DFT results

AgCuF6 [P312], +2.4% shear strain between [11-20] and [1-100] by DFT-PBEsol (remark: without LO-TO splitting) => maximum zone-center phonon frequency (no LO-TO splitting) 501 1/cm
sphalerite zinc telluride by rMS-RPBEl => average volume per atom 29 Å^3/atom; vs experiment: volume 28.08 Å³/atom (diffraction)
Na2PbSnCl6 [R3] by DFT-r2SCAN => cell length a 7.293 Å, lattice parameter c 18.67 Å, calculated density 3.386 g/cm³, mean nearest-neighbour (NN) spacing 2.728 Å, average nearest-neighbor distance around Na (CN = 6) 2.802 Å
TiS [P63/mmc] by PET-OMat-S (machine-learned potential) => minimum optical phonon frequency ω_min at the Γ point (imaginary modes negative) 225.0 1/cm
HgNa2S4Si [I-42m, tetragonal], -4.5% axial strain in the [110] direction by DFT-PBEsol => average volume per atom 23 Å^3/atom
GaMoO3 [P21/m, monoclinic] by DFT-r2SCAN (remark: not the ground state) => maximum spin magnetic moment on a single atom 1.968 μ_B
ordered FrRb2I2.5Br0.5 [C2/m, monoclinic] by DFT-PBEsol (remark: doubtful) => hole effective mass mh* harmonically averaged over directions 1.223 mₑ
CrAuSe4 [P2/m] by DFT (LDA) => density of states N(E) averaged over approximately EF ± 0.4 eV 0.270 states/eV per atom, maximum spin magnetic moment on a single atom 2.624 μ_B
ordered Ba0.25Sr0.75HAs [Imm2, orthorhombic] by MS-PBEl => average volume per atom 26 Å^3/atom
In2AlP2Sb [P-3m1] by DFT-r2SCAN => ΔHf -0.1 eV atom⁻¹
ordered AlP0.4As0.6 [I-4m2, tetragonal] by DFT-r2SCAN => calculated density 3.194 g/cm³, mean nearest-neighbour (NN) spacing 2.418 Å, cell length a 3.959 Å, lattice parameter c 27.97 Å, Al-site bond length averaged over the 4 nearest neighbours 2.424 Å
SrSnO3 (strontium tin oxide) [Cmcm, orthorhombic] by PET-OMAD-S (machine-learned potential) => average volume per atom 13 Å^3/atom; vs experiment: SrSnO3 (Pnma): volume 13.07 Å³/atom (diffraction)
CuAl2-type iron hemiboride, P = 16 GPa by HSE03 => average volume per atom 9 Å^3/atom; vs experiment: Fe2B (I4/mcm) at ambient pressure: volume 9.24 Å³/atom (diffraction)
ordered TiTa0.5Nb0.5N2 [I4/mmm, tetragonal] by mBEEF => average volume per atom 10 Å^3/atom
Hf3Se2 [I4/mmm, tetragonal], +0.5% axial strain in the [110] direction by rVV10 => minimum optical phonon frequency ω_min at the Γ point (imaginary modes negative) 69.35 1/cm
Ta4W [R-3m, rhombohedral], -1.5% axial strain in the [11-20] direction by DFT-PBEsol => average volume per atom 17 Å^3/atom
F6HgTl [P-1, triclinic] by r2SCAN+D3(BJ) (remark: without LO-TO splitting) => maximum zone-center phonon frequency (no LO-TO splitting) 505 1/cm
AsF6InV [P3, trigonal] by DFT-HSE06 => theoretical energy gap 3.3 eV
FrGaTe2 [P63/mmc, hexagonal] by PET-MAD-S 1.6 (machine-learned potential) => average volume per atom 35 Å^3/atom
Y2Cl2IBr3 [P1] by rVV10 => average volume per atom 35 Å^3/atom
AsB2P [Cm, monoclinic] by GFN1-xTB (tight binding) => largest normal-mode wavenumber at the simulation cell's Brillouin-zone center 749.0 1/cm, formation energy referenced to the P63mc phases of BAs and BP 10.50 meV/atom
ordered Cd0.25Mg0.75Se0.75Te0.25 [R3m, rhombohedral] by DFT-HSE06 => theoretical energy gap 2.5 eV
Ca4GeS5 [I4] by MS1 (remark: doubtful: the cell isn't fully relaxed) => hole effective mass mh* harmonically averaged over directions 0.772 mₑ
EuMg2Au [Cmcm] by DFT-HSE06 => density of states N(E) averaged over approximately EF ± 0.4 eV 0.453 states/eV per atom, spin polarization near EF 6.46 %, maximum spin magnetic moment on a single atom 6.988 μ_B
15R-carborundum [R3m, rhombohedral], +1.6% axial strain in the [11-20] direction by DFT-HSE06 => cell length a 3.078 Å, lattice parameter c 37.66 Å, calculated density 3.202 g/cm³, mean nearest-neighbour (NN) spacing 1.883 Å, shortest C–neighbor distance in the first coordination shell 1.882 Å, maximum distance from C to its first-shell neighbors 1.896 Å; vs experiment: unstrained SiC (15R, R3m): a = 3.07 Å (298 K), density 3.21 g/cm³
NiSi2 [Fm-3m], +0.75% biaxial strain in the (110) plane by HISS => average volume per atom 13 Å^3/atom; vs experiment: unstrained NiSi2 (Fm-3m): volume 13.17 Å³/atom (diffraction)
CGeSn2 [P3m1, trigonal] by DFT-HSE06 => theoretical energy gap 0.0 eV
SnGeTe2 [Pm] by LDA (VWN) (remark: doubtful: it includes the strain energy of another functional's geometry) => formation energy referenced to the R3m phases of GeTe and SnTe 26.00 meV/atom
AlNbO6Pb2 [Pmm2, orthorhombic] by DFT-PBEsol => hole effective mass mh* harmonically averaged over directions 0.458 mₑ, modulus of rigidity (Hill average) 90.01 GPa, Young's modulus E in the Hill approximation 227.6 GPa, Poisson's ratio (Hill) 0.264, polycrystalline P-wave velocity 5.714 km/s
Al2CaLaSi2 [P-3m1, trigonal] by TM => density of states N(E) averaged over approximately EF ± 0.2 eV 0.416 states/eV per atom
ORbTl [R3m, rhombohedral] by DFT-HSE06 => CBM effective mass 0.29 mₑ
C2NbV [I41/amd, tetragonal] by PET-OMat-S (machine-learned potential) => bulk elastic modulus 286 GPa